{"formula": "rhombohedral MnCaLi3As3", "sg": "R-3, #148", "xc": "PBE", "magnetic moment per atom [Bohr magnetons per atom]": 0.00}
{"formula": "monoclinic Co4MnW3P4", "sg": "Pm, #6", "case": "+1.6% biaxial strain in the (010) plane", "xc": "PBEsol", "first-shell Mn bond distance (max.) [Å]": 2.513}
{"formula": "GeSb2Se4", "sg": "R-3m", "xc": "PBE", "DOS within ~0.2 eV of EF [states/eV per atom]": 0.237}
{"formula": "skutterudite Ru4LaP12", "xc": "PBEsol", "DOS within ~0.4 eV of EF [states/eV per atom]": 0.208}
{"formula": "cubic TiGe", "sg": "F-43m, #216", "xc": "RPBE", "remark": "doubtful: the cell is unstable against strain in DFT", "elastic stiffness coefficient c44 [GPa]": -4.81}
{"formula": "orthorhombic ordered Ge1.5Si1.5N4", "sg": "Imm2, #44", "case": "-3% uniaxial strain along [100]", "xc": "HSE06@PBE", "calculated energy gap [eV]": 3.46}
{"formula": "tetragonal MgSn5O6", "sg": "P4mm, #99", "case": "+2.25% biaxial strain in the (001) plane", "xc": "r2SCAN+D3(BJ)", "electron effective mass [m₀]": 0.37}
{"formula": "monoclinic ordered W0.5Mo0.5O3", "sg": "P2_1/m, #11", "case": "-2% uniaxial strain along [001]", "xc": "rev-vdW-DF2", "volume [Å³/atom]": 12.5}
{"formula": "rhombohedral BiSbSTe2", "sg": "R3m, #160", "case": "-2% biaxial strain in the (0001) plane", "xc": "PBE+D3(BJ)", "volume [Å³/atom]": 28.9}
{"formula": "carobbiite (KF)", "case": "at 8 GPa", "xc": "PBE", "remark": "doubtful", "harmonic mean of the directional hole effective masses [m₀]": 2.398}
{"formula": "rhombohedral Al2InSc2N5", "sg": "R-3m, #166", "case": "+3% shear strain between [11-20] and [1-100]", "xc": "PET-OMat-S+D3(BJ) (machine-learned potential)", "energy relative to the unstrained structure [meV per atom]": 4.313, "τ_shear [GPa]": 4.466}
{"formula": "monoclinic ReMoS4", "sg": "Cm, #8", "case": "+1% biaxial strain in the (100) plane, other dimensions held", "xc": "optB88-vdW", "DOS within ~0.2 eV of EF [states/eV per atom]": 0.478}
{"formula": "NiMn2Zn", "sg": "P4/mmm", "xc": "MACE-MPA-0 (machine-learned potential)", "B0 [GPa]": 131}
{"formula": "tetragonal CuAgIn2Cl8", "sg": "P-4, #81", "xc": "SevenNet-l3i5 (machine-learned potential)", "remark": "doubtful: it relaxed to a cell whose proportions differ from the given one's by over 8%", "shear modulus (VRH average) [GPa]": 1.94, "aggregate Young's modulus Y (VRH) [GPa]": 5.23, "elastic stiffness coefficient c11 [GPa]": 8.10, "elastic stiffness coefficient c12 [GPa]": 2.55, "elastic stiffness coefficient c13 [GPa]": 5.62, "elastic stiffness coefficient c33 [GPa]": 9.10}
{"formula": "ZnTe", "case": "+2.4% biaxial strain in the (001) plane, other dimensions held", "xc": "GW (G0W0 from PBEsol)", "calculated min. direct gap [eV]": 1.580, "lab value": "unstrained ZnTe (F-43m): band gap = 2.26 eV"}
{"formula": "tetragonal Hf3PbBa2O9", "sg": "P4/mmm, #123", "case": "+0.75% biaxial strain in the (110) plane", "xc": "PBE", "electron effective mass [m₀]": 0.90}